Computed values

ordered Ba<sub>0.5</sub>Ca<sub>0.5</sub>TiO<sub>3</sub> [P4/mmm, tetragonal], -2.4% isotropic strain within the (110) plane by rigid-ion Morse (force field) -> atomic volume 11.7 Å^3/atom
ordered Sc<sub>0.4</sub>In<sub>0.2</sub>Al<sub>0.4</sub>N [R-3m, rhombohedral] by PET-MAD-S 1.6 (machine-learned potential) -> atomic volume 10.3 Å^3/atom
PbSnSSe [R3m, rhombohedral], -1.6% isotropic strain within the (0001) plane by DFT (PBEsol) -> atomic volume 25.6 Å^3/atom
moissanite-6H (SiC), initially P63mc by DFT-LDA -> atomic volume 10.2 Å^3/atom [lab value: volume = 10.36 Å³/atom (6-layer polytype, diffraction)]